First-principles data

Compound  Symmetry  System  Functional  Remark  Result  measured
Hf3AlC2 MAX phase  -  -  r2SCAN, with independent particles  -  k (film, λ = 365 nm) 2.32; film refractive index at 365 nm 2.67  -
CsBr3 (cesium bromide)  Pnma  -  G₀W₀@r2SCAN  -  G0W0 onset of fast impact ionisation for electrons 10.21 eV; computed G0W0 band gap used for the impact ionization rates 4.68 eV; fast impact ionisation onset E_onset for holes (G₀W₀) 12.8 eV; electron lifetime τ(E_c + 15 eV) from G_0W_0 1.90 fs  -
GaS (gallium sulfide)  R-3m  -  r2SCAN+D4  -  low-frequency dielectric constant 8.1  GaS (P63/mmc): static permittivity 8.63 (average over crystal directions)
HgAlSbTe  R3m  -  Boltzmann equation in r2SCAN+rVV10  -  off-diagonal share of the lattice thermal conductivity at 300 K from r2SCAN Boltzmann transport 4.00 %; ratio of κ_L in the most conductive direction to that in the least conductive at 300 K (Boltzmann transport, r²SCAN) 1.98; minimum principal component of κ_ph(300 K) from the BTE at the r²SCAN level 1.00 W/(m·K); average frequency-normalised phonon linewidth at 300 K (Boltzmann transport, r2SCAN) 5.30 %; average κ_L at 300 K (BTE, r2SCAN) 1.66 W/(m·K)  -
Sb3AsTe6  Cm  -  r2SCAN+D4  -  magnetic moment per atom 0.00 Bohr magnetons per atom  -
intermetallic YTh3  Pm-3m  -  GGA-PBEsol  -  ρ(300 K) for 8 nm × 8 nm wire 44.7 micro-ohm cm  -
Ti3SnO8  P2  (010) surface  r2SCAN meta-GGA  -  surface energy σ 1.33 J/m²  -
CaCdZn2Se4 (calcium cadmium zinc selenide)  I-42m  -  r2SCAN+rVV10  -  lattice thermal conductivity along the a axis at 300 K from the Boltzmann transport equation with r2SCAN 2.84 W/(m·K); r2SCAN lattice thermal conductivity κ_L in the b direction at 300 K from the phonon Boltzmann equation 2.84 W/(m·K); r2SCAN BTE lattice thermal conductivity along c at 300 K 1.90 W/(m·K); phonon mean free path at 50% cumulative lattice thermal conductivity at 300 K (BTE, r2SCAN) 16.6 nm; average lattice thermal conductivity κ_L at 300 K without isotope scattering (Boltzmann transport equation, r2SCAN) 2.56 W/(m·K); four-phonon scattering fraction for heat-carrying modes at 300 K from the Boltzmann transport equation with r2SCAN 16.2 %  -
Zr4CN3  R-3m  -  r2SCAN, from the Fermi surface  -  average Drude plasma frequency 6.79 eV  -
In3SbTe2  I4/mmm  spin-orbit: if heavy  derived from Eliashberg theory (on r2SCAN's linear response, with PBEsol's spin-orbit correction)  -  thermodynamic critical field μ₀H_c(T = 0 K) 3 mT  -
α-MoB(114) surface  -  -  GGA-PBEsol  -  work function Φ 4.57 eV  -
InSbTe4  C2/m  -  vdW-DF-cx  -  formation energy from the elements -0.07 eV per atom  -
La2ThSe5 (lanthanum thorium selenide)  Pnma  (103) surface plane  r2SCAN meta-GGA  perhaps lowered by a distortion  surface energy σ 0.62 J/m²  -
NaGaO2 (sodium gallium oxide)  R-3m  -  r2SCANh  -  computed E_g^dir 5.18 eV; computed E_gap with SO coupling 4.99 eV; crystallographic density D_x 5.12 g/cc; formation energy with respect to competing phases 17 meV per atom  NaGaO2 (β-NaFeO2 type, Pna21): density 3.91 g/cm³
LaBiSe3 (lanthanum bismuth selenide)  Cmcm  -  strained cells' stresses (r2SCAN+rVV10)  -  input longitudinal modulus for the AMSET calculation 101 GPa  -
Pt2B  P63/mmc  -  r2SCAN meta-GGA  -  minimum directional plasma frequency 5.65 eV; maximum plasma frequency over all directions 6.19 eV; root mean square Fermi velocity 5.41 10⁵ m/s; ρλ 8.7 10⁻¹⁶ Ω m²; ρ_0λ along the optimal transport axis 8.1 10⁻¹⁶ Ω m²; product of bulk resistivity and mean free path along the least favourable axis 10.2 10⁻¹⁶ Ω m²  -
MgNi2O3 (magnesium nickel oxide)  Immm  -  r2SCAN meta-GGA  -  largest local moment 1.59 μB; saturation magnetic polarisation J_s 0.00 T; energy of the lowest non-ferromagnetic order relative to the ferromagnetic state -121 meV per magnetic atom  -
Zr3TaN2 (zirconium tantalum nitride)  P4/nmm  -  r2SCAN, from the optical spectrum  -  plasma frequency of the Drude term 4.35 eV  -
Ag2ZnSiS4  I-4  -  r2SCAN, of the electrons alone, at long wavelengths  -  birefringence magnitude 0.081; refractive index 2.433  -
ZnInAsTe  R3m  temperature: 300, mass of: Te, mass: 79.0  Boltzmann equation in r2SCAN+rVV10, with Te's mass set to 79  -  Tr(κ_ph)/3 at T = 300 K from the phonon Boltzmann equation at the r2SCAN level, with one atomic species assigned a different mass 13.17 W/(m·K); r2SCAN Boltzmann-transport lattice thermal conductivity κ_l along the best-conducting direction at 300 K after mass substitution on one element 14.12 W/(m·K); smallest principal component of the lattice thermal conductivity tensor at 300 K from the Boltzmann transport equation with r²SCAN and a modified mass for one element 11.26 W/(m·K); ratio of maximum to minimum directional lattice thermal conductivity at 300 K from the Boltzmann transport equation with r2SCAN and an altered atomic mass for one element 1.25; κ_lat (avg., isotopically pure, 300 K, r2SCAN-BTE, mass of one element modified) 13.37 W/(m·K); mean phonon Γ/ω at 300 K (r2SCAN BTE, atomic mass of one species altered) 1.30 %  -
K2HfF6 (potassium hafnium fluoride)  C2/c  -  r2SCAN0  -  computed E_g^dir 10.15 eV; crystallographic density D_x 4.85 g/cc; formation energy with respect to competing phases -11 meV per atom  density 4.76 g/cm³
CaSc4Ge3O13  P6_3  -  r2SCAN meta-GGA  -  average volume per atom 12.0 Å3/atom  -
intermetallic Sc12Ni6In(110) surface  Im-3  -  r2SCAN meta-GGA  -  surface energy σ 1.43 J/m²  -
In8Se  I4/mmm  -  HSE06+D3  -  computed bandgap 0.00 eV  -